CaMnNi2P2 (P-3m1, trigonal) was studied in DFT-r2SCAN, where its largest atomic magnetic moment equals 3.65 Bohr magnetons, its magnetic polarization J equals 0.51 T, its absolute spin polarisation at the Fermi level equals 19 % and its lowest energy among non-FM spin configurations, referenced to FM equals 8 meV per magnetic atom.
Within DFT-r2SCAN, KNp2O7 (Cmcm, orthorhombic) is found to have a net magnetization of 0.10 μB/atom.
Within r2SCAN+rVV10, ordered InI0.5Br0.5 (Amm2, orthorhombic) is found to have a V/N of 33.7 Å^3/atom.
Within DFT-PBE, PuZn2Al2 (I4/mmm, tetragonal) is found to have a net magnetization of 0.00 μB/atom.
Within DFT-r2SCAN, SnReF8 (Cmmm) is found to have a ρ of 5.94 g cm⁻³ and a cohesive energy per atom of 4.16 eV/atom.
Within DFT-r2SCAN, BaCaGa4O8 (Imm2) is found to have a ρ of 4.97 g cm⁻³, a formation energy with respect to competing phases of -9 meV/atom and a cohesive energy per atom of 5.20 eV/atom.
Within DFT-r2SCAN, Li2NiPb (F-43m) is found to have a V/N of 15.3 Å^3/atom.
YPtAs (P63mc, hexagonal) was studied in DFT-PBEsol, where its V/N equals 19.7 Å^3/atom.
Within DFT-r2SCAN, GdMn2GeSi (I4mm, tetragonal) is found to have a compression modulus of 89 GPa.
Rb2SrS2 (Ibam, orthorhombic) was studied in DFT-r2SCAN, where its net magnetization equals 0.00 μB/atom.
La2Pt9B6 (R-3m, rhombohedral) was studied in DFT-PBE, where its net magnetization equals 0.00 μB/atom.
Within r2SCAN+rVV10, BaSi3P2S4 (P1) is found to have a V/N of 22.0 Å^3/atom.
Within PBEsol, quasi-harmonic to first order, Cs2KRhF6 (Fm-3m, cubic) is found to have a mean linear thermal expansivity at 300 K calculated with the PBEsol functional of 29.6 ppm/°C and a Grüneisen γ (PBEsol, 300 K) of 1.63.
AuS2I (C2/m) was studied in r2SCAN+D4, where its V/N equals 25.5 Å^3/atom.
Within DFT-r2SCAN, HoRhSi (I41md, tetragonal) (remark: 4f levels left out) is found to have a calculated band gap of 0.00 eV.
NaEuS2 (R-3m) was studied in r2SCAN+rVV10, where its E_f equals -1.82 eV/atom.
Cs2ZnSiS4 (C2, monoclinic) was studied in PBEsol, Reuss's bound at 300 K, where its Reuss lower bound on the bulk modulus at T = 300 K from GGA-PBEsol equals 12 GPa.
LiAuCl2 (I222) was studied in DFT-HSE06, where its calculated direct band gap equals 3.67 eV, its ρ equals 4.47 g cm⁻³ and its formation energy with respect to competing phases equals 33 meV/atom.
Within r2SCAN+U, CaNiMnO5 (P-1, triclinic) is found to have an E_f of -1.90 eV/atom.
Within PBE linear response, mean field, inverse Heusler Fe2RhSi (transition: Curie) is found to have a mean-field Curie temperature from linear-response theory of 1322 K.
K2ZnMnF6 (Fm-3m) was studied in DFT-r2SCAN, where its ρ equals 3.73 g cm⁻³, its formation energy with respect to competing phases equals 1 meV/atom and its cohesive energy per atom equals 4.08 eV/atom.
Na2La4Cd2O9 (R-3m, rhombohedral) was studied in DFT-r2SCAN, where its E_f equals -2.66 eV/atom.
Within r2SCAN+rVV10, Cs2SiAs2 (Ibam, orthorhombic) is found to have a V/N of 35.0 Å^3/atom. When it is measured, the volume is 35.06 Å³/atom (diffraction).
Within DFT-r2SCAN, InSb is found to have a ρ of 5.58 g cm⁻³, a formation energy with respect to competing phases of -232 meV/atom and a Fermi-level density of states of 0.00 per eV per atom. Measurements on InSb (F-43m) find a density of 5.78 g/cm³ (300 K).